Computed values

crystal	symmetry	system	measured	method	volume [Å³/atom]
monoclinic Ge6TeSe5	Cm, no. 8	+2.4% [001] uniaxial strain	-	MACE-MPA-0 (machine-learned potential)	24.6
monoclinic CoNiSi4	C2/m, no. 12	under biaxial strain of -1.5% in the (010) plane	-	PET-OMAD-S (machine-learned potential)	12.4
akimotoite (MgSiO3)	R-3	+3% biaxial strain in the (0001) plane	unstrained MgSiO3 (R-3): volume = 8.75 Å³/atom (diffraction)	rigid-ion Morse (force field)	9.7
monoclinic LuNbSe6	Pm, no. 6	P = 3 GPa	-	PBE+D3(BJ)	21.0